{"compound": "ordered Ga0.5Al0.5P0.75As0.25", "space_group": "#25", "method": "PBE", "length of lattice vector a [Å]": 3.936, "length of lattice vector b [Å]": 7.871, "unit-cell parameter c [Å]": 5.557}
{"compound": "CdZn2O3", "space_group": "#156", "system": "Ga-on-Cd substitution (GaCd) (site 2 of 2), 1 in every 6 substituted", "method": "PBE+D3", "remark": "doubtful", "substitutional energy [eV]": -2.6}
{"compound": "Cu2In2HfSnO8", "space_group": "#44", "method": "vdW-DF-cx", "calculated energy gap [eV]": 0.0}
{"compound": "CuZnSe2", "space_group": "#160", "system": "(11-20) surface, film thickness 7.9 Å", "method": "PBE", "E_vac − E_F [eV]": 5.6}
{"compound": "strontium zirconate (SrZrO3)", "space_group": "#62", "system": "(100) surface, film thickness 8.7 Å", "method": "r2SCAN", "⟨d_NN⟩ [Å]": 2.121, "geometric slab thickness excluding atomic radii [Å]": 7.667, "closest atom–atom distance [Å]": 1.925}
{"compound": "ordered K2.5Na0.5Sb", "space_group": "#156", "method": "r2SCAN", "average electron effective mass [m₀]": 0.15}
{"compound": "Al3GaP2As2", "space_group": "Pm", "method": "PBEsol", "mass per unit volume [g/cm³]": 3.490, "⟨d_NN⟩ [Å]": 2.386, "length of lattice vector a [Å]": 5.561, "length of lattice vector b [Å]": 3.938, "unit-cell parameter c [Å]": 7.874, "β angle of the conventional unit cell [deg]": 90.03}
{"compound": "Li2ZrWO6", "space_group": "R3", "system": "V substituting for W, 1 in 4", "method": "BLYP", "remark": "doubtful: it includes the strain energy of another functional's geometry", "substitutional energy [eV]": 2.1}
{"compound": "AlB2-type yttrium disilicide", "system": "neutral missing Si atom (VSi), 24-atom supercell", "method": "PBE", "mean density of states in a window of roughly ±0.4 eV centred on E_F [states/eV per atom]": 0.455}
{"compound": "GaAl5N6", "space_group": "Cm", "system": "neutral N vacancy (site 4 of 6), 24-atom cell, from the pure elements", "method": "PET-OMat-S (machine-learned potential)", "ΔE_f [eV]": 3.6}
{"compound": "strontium digallide (SrGa2)", "space_group": "#191", "system": "neutral missing Sr atom (VSr), Sr-rich environment, 24 atoms per supercell", "method": "SevenNet-0 (machine-learned potential)", "ΔE_f [eV]": 2.3}
{"compound": "CoF2", "space_group": "P42/mnm", "method": "PBE", "calculated maximum gap around the Fermi energy [eV]": 0.581, "calculated HOMO-LUMO gap [eV]": 0.581}
{"compound": "NiAs-type chromium(II) selenide", "system": "(10-10) surface, film thickness 6.5 Å", "method": "BLYP", "remark": "not the ground state", "mean density of states in a window of roughly ±0.2 eV centred on E_F [states/eV per atom]": 0.350, "spin polarisation near the Fermi level [%]": 75.88, "maximum site-projected spin moment [μB]": 4.025}
{"compound": "Ti2HfCN2", "space_group": "#164", "system": "neutral interstitial N (N_i), 24-atom supercell", "method": "PBEsol", "mean density of states in a window of roughly ±0.4 eV centred on E_F [states/eV per atom]": 0.261}
{"compound": "bismuth sulfide (Bi2S3)", "system": "free-standing 2D crystal", "method": "r2SCAN", "electron affinity [eV]": 5.3}
{"compound": "Ag6InSn", "space_group": "#123", "system": "Sb-on-Sn substitution (SbSn), +3% (001) epitaxial strain, dopant fraction 1/4", "method": "LDA", "remark": "doubtful", "mean density of states in a window of roughly ±0.4 eV centred on E_F [states/eV per atom]": 0.264}
{"compound": "CuAl6", "space_group": "C2/m", "system": "(100) surface, 11.2 Å film", "method": "MACE-MPA-0 (machine-learned potential)", "specific surface energy [J m⁻²]": 0.8}
{"compound": "B2 CoFe", "method": "PBEsol", "volume per atom [A^3/atom]": 11, "experimental value": "volume = 11.66 Å³/atom (diffraction)"}
{"compound": "Sr2TiFeO6", "space_group": "#123", "system": "Pt-on-Ti substitution (PtTi), 1 in every 4 substituted", "method": "PBEsol", "substitutional energy [eV]": 8.3}
{"compound": "W2MoS6", "system": "neutral Mo-on-S antisite (MoS) (next to 2 Mo and 1 W) in a sheet, 27-atom supercell", "method": "PBEsol0", "remark": "doubtful", "valence band maximum below the vacuum level [eV]": 6.4}
{"compound": "Zn2NCl", "space_group": "#160", "system": "free-standing 2D crystal, 2 ML", "method": "HSE06", "remark": "doubtful", "electron affinity [eV]": 3.2}
{"compound": "cesium tin(IV) iodide (Cs2SnI6)", "space_group": "#225", "method": "BLYP", "formation energy from the elements [eV/atom]": -1.0}
{"compound": "Al2PAs", "space_group": "R3m", "system": "(11-20) surface, 3.9 Å film", "method": "PBEsol", "calculated energy gap [eV]": 2.1}
{"compound": "Ga3AlP3As", "space_group": "R3m", "system": "neutral P-on-As antisite, 32-atom cell", "method": "PBEsol", "mean outward displacement of first-shell atoms from the defect site [Å]": -0.056, "largest atomic shift in the host crystal [Å]": 0.071}
{"compound": "ordered In0.75Ga0.25Se0.75Te0.125S0.125", "system": "free-standing 2D crystal", "method": "MACE-MPA-0 (machine-learned potential)", "formation energy from the elements [eV/atom]": -0.5}
{"compound": "In2AlP2As", "space_group": "#44", "method": "HSE06", "calculated energy gap [eV]": 1.7}
{"compound": "Sb2Ge3O9", "system": "Al-on-Ge substitution (AlGe) in a sheet, 1 in every 6 substituted", "method": "HSE06@PBE", "valence band maximum below the vacuum level [eV]": 7.2}
{"compound": "ordered ZnSe0.25Te0.75", "space_group": "#38", "method": "SCAN", "remark": "doubtful: it includes the strain energy of another functional's geometry", "formation energy from the elements [eV/atom]": -0.5}
{"compound": "Zn3CdP8", "space_group": "C222", "method": "PET-OMAD-S (machine-learned potential)", "volume per atom [A^3/atom]": 19}
{"compound": "SnMoO5", "space_group": "#26", "method": "r2SCAN", "remark": "doubtful", "length of lattice vector b [Å]": 12.02}
{"compound": "β-germanium nitride", "system": "neutral missing Ge atom (VGe), 28-atom supercell", "method": "AM05", "net magnetic moment of the simulation cell (spin only) [μB]": 4, "maximum site-projected spin moment [μB]": 0.982}
{"compound": "CdAg", "space_group": "P-6m2", "system": "(11-20) surface, 9.0 Å film", "method": "PBE+D3", "remark": "doubtful: it includes the strain energy of another functional's geometry", "specific surface energy [J m⁻²]": 1.2}